DFT results

## LuMgAl3Te3S4 (P-3m1)
HSE06+D3 results
calculated band gap: 2.63 eV

## Ba2CuInS4 (I-4, no. 82), (103) facet
DFT (r2SCAN) results
remark: perhaps lowered by a distortion
surface energy per unit area: 0.43 J m⁻²

## LiMg2AlTeSe3 (P-3m1, no. 164)
r2SCAN+rVV10 results
net spin moment: 0.00 μB per atom

## ordered PdTe1.5S0.5 (P63/mmc, no. 194), (0001) facet
r2SCAN+rVV10 results
surface energy per unit area: 0.36 J m⁻²

## orthorhombic WF6, neutral vacancy on the W sublattice (V_W)
r2SCAN+rVV10 results
change in net magnetic moment per vacancy: 0.00 μ_B

## double perovskite LiBa2ReO6 (Fm-3m, no. 225)
DFT (r2SCAN) results
surface energy weighted by Wulff facet area fractions: 0.67 J m⁻²
proportion of the equilibrium particle surface occupied by the dominant facet type: 56 %
Wulff shape flatness: 1
Wulff shape elongation: 1
Wadell sphericity of the Wulff polyhedron: 0.91
formation energy ΔEf for a 5 nm crystallite: -2.518 eV per atom

## Ge9Sb2 (Pmma)
DFT (r2SCAN) results
ΔHf: 0.04 eV per atom

## LiLa2FeO6 (R-3, no. 148)
r2SCAN+rVV10 results
density: 6.55 g/cc
energy above the convex hull of competing phases: -85 meV/atom
E_coh: 6.06 eV per atom

## Hf3ZrTi5 (P-62m, no. 189)
DFT (r2SCAN) results
volume: 19.7 Å3/atom

## Hf2Co (Fd-3m), (100) surface, no spin
DFT (r2SCAN) results
surface energy per unit area: 2.07 J m⁻²

## Zr5C4 (C2/m, no. 12)
DFT (r2SCAN) results
calculated band gap: 0.00 eV

## Ga(TeO3)(OH) (P21/m, no. 11)
the RPA on parting layers (on PBEsol's orbitals, with vdW-DF-cx's spacing and relaxation) results
E_exf (RPA): 37.6 meV/Å²

## Na2Mn3O7 (P-1, no. 2)
r2SCAN+U results
volume: 11.4 Å3/atom
experiment: volume = 11.43 Å³/atom (diffraction)

## Hf5In7Ga5Sn3 (F222, no. 22)
DFT (LDA) results
modulus of elasticity in shear: 62 GPa
Young's modulus (Y): 155 GPa

## Y2Ge2SCl (P4/nmm, no. 129)
r2SCAN+rVV10 results
net spin moment: 0.00 μB per atom

## WSb2O6 (Pc, no. 7)
DFT (r2SCAN) results
compression modulus: 54 GPa

## Sr5Bi2Te2 (R3, no. 146)
PBEsol with ACBN0's U's results
mean Hubbard parameter U for the p states of the most electronegative anion (ACBN0): 3.6 eV

## SrMgCdP2 (P21/m, no. 11), (11-1) facet
DFT-PBEsol results
surface energy per unit area: 0.56 J m⁻²

## ordered RhGe0.5Si0.5 (Pmc21, no. 26)
DFT (r2SCAN) results
modulus of elasticity in shear: 83 GPa
Young's modulus (Y): 216 GPa

## CdGa2Se4 (R3, no. 146)
r2SCAN+rVV10 results
density: 4.98 g/cc
energy above the convex hull of competing phases: 27 meV/atom
E_coh: 3.31 eV per atom
experiment: CdGa2Se4 (defect chalcopyrite, I-4): density = 5.32 g/cm³

## BaHgSe2 (Pmc21, no. 26), (111) facet
r2SCAN+rVV10 results
remark: perhaps lowered by a distortion
surface energy per unit area: 0.58 J m⁻²

## C15 ZrCo2 (Fd-3m, no. 227), elements: metals
DFT (r2SCAN) results
minimum site-exchange energy of two unlike atoms: 1.51 eV

## InAsSe3 (Cmc21, no. 36)
DFT (r2SCAN) results
high-frequency dielectric constant ε∞ (r2SCAN): 11.93

## MnIn18Ga17As35Se (Pm, no. 6)
r2SCAN+rVV10 results
ΔHf: -0.39 eV per atom